DFT results

Q: What does r2SCAN meta-GGA give for GeIr2Se4 (C2/m, #12)?
A: The cell volume per atom is 21.8 A^3/atom.

Q: What does r2SCAN meta-GGA give for Ta3Mo2N2 (I4/mmm)?
A: The cell volume per atom is 13.1 A^3/atom.

Task: estimate the DFT (PBEsol) result for Sm3CSb (Pm-3m, #221).
Answer: cell volume per atom 24.0 A^3/atom

Q: What does r2SCAN meta-GGA give for LuBiTa2O8 (I-4, #82)?
A: The cell volume per atom is 12.6 A^3/atom.

Task: estimate the DFT (PBE) result for NaMn2F6 (C2/m, #12).
Answer: cell volume per atom 14.2 A^3/atom

Task: estimate the DFT (PBE) result for SrLuCuTe3 (Cmcm, #63).
Answer: cell volume per atom 29.4 A^3/atom

Task: estimate the r2SCAN meta-GGA result for LaBe2H7 (P21).
Answer: cell volume per atom 10.2 A^3/atom

Task: estimate the r2SCAN meta-GGA result for NaMn2O3 (Immm, #71).
Answer: cell volume per atom 10.5 A^3/atom

Task: estimate the r2SCAN+rVV10 result for Cs2AcSe2 (R-3m, #166).
Answer: cell volume per atom 48.7 A^3/atom

Q: What does DFT (PBE) give for K2NaSbS3 (Cc, #9)?
A: The cell volume per atom is 29.0 A^3/atom.

Q: What does r2SCAN meta-GGA give for TaCo3B2 (P6/mmm, #191)?
A: The cell volume per atom is 9.7 A^3/atom.

Task: estimate the r2SCAN meta-GGA result for RbAg4Br5 (I-4, #82).
Answer: cell volume per atom 33.7 A^3/atom

Q: What does vdW-DF-cx give for Ag2CuNbSe4 (I-4, #82)?
A: The cell volume per atom is 24.4 A^3/atom.

Q: What does HSEsol give for PdTeCl (Pnma, #62)?
A: The cell volume per atom is 24.0 A^3/atom.

Task: estimate the r2SCAN meta-GGA result for MgCoH3 (Pnma).
Answer: cell volume per atom 7.2 A^3/atom

Q: What does r2SCAN meta-GGA give for CaO2 (P212121, #19)?
A: The cell volume per atom is 12.3 A^3/atom.

Q: What does r2SCAN meta-GGA give for NiFeF6 (P21/c, #14)?
A: The cell volume per atom is 11.5 A^3/atom.

Task: estimate the r2SCAN meta-GGA result for RbF2 (Pa-3, #205).
Answer: cell volume per atom 22.8 A^3/atom

Q: What does r2SCAN meta-GGA give for GdTiO3Cl (C2/m, #12)?
A: The cell volume per atom is 15.3 A^3/atom.

Q: What does optB86b-vdW give for Bi2O2S (P4/nmm, #129)?
A: The cell volume per atom is 19.0 A^3/atom.

Task: estimate the r2SCAN+U result for Ra2TiReO6 (C2).
Answer: cell volume per atom 13.5 A^3/atom

Q: What does r2SCAN+U give for CsAgFeF6 (C2/c, #15)?
A: The cell volume per atom is 17.1 A^3/atom.
Measurements on CsAgFeF6 (Pnma) find a volume of 16.27 Å³/atom (diffraction).

Task: estimate the DFT (PBE) result for TlF (I-43m).
Answer: cell volume per atom 20.8 A^3/atom
Measurements on TlF (Pma2) find a volume of 21.63 Å³/atom (diffraction).

Q: What does r2SCAN meta-GGA give for Cd3MnSe4 (P-43m)?
A: The cell volume per atom is 27.9 A^3/atom.

Task: estimate the r2SCAN+rVV10 result for Fe2BrF5 (P4/nbm).
Answer: cell volume per atom 15.7 A^3/atom

Task: estimate the r2SCAN meta-GGA result for LuTaGe (I4/mmm, #139).
Answer: cell volume per atom 20.0 A^3/atom

Q: What does vdW-DF-cx give for KRhSnBr6 (P1, #1)?
A: The cell volume per atom is 29.0 A^3/atom.

Task: estimate the r2SCAN+rVV10 result for BaFe2As2 (I4/mmm, #139).
Answer: cell volume per atom 21.1 A^3/atom
In the lab, BaFe2As2 (I4/mmm) shows a volume of 20.43 Å³/atom (293 K, diffraction).

Task: estimate the r2SCAN meta-GGA result for CuCr4VS8 (P3m1, #156).
Answer: cell volume per atom 17.2 A^3/atom

Q: What does r2SCAN meta-GGA give for Cr2Ru2C (P-3m1, #164)?
A: The cell volume per atom is 11.3 A^3/atom.

Q: What does r2SCAN+rVV10 give for LuTeCl (P3m1, #156)?
A: The cell volume per atom is 30.5 A^3/atom.

Q: What does r2SCAN meta-GGA give for MgS (P63/mmc, #194)?
A: The cell volume per atom is 21.1 A^3/atom.
In experiments on MgS (Fm-3m), the volume is 17.61 Å³/atom (diffraction).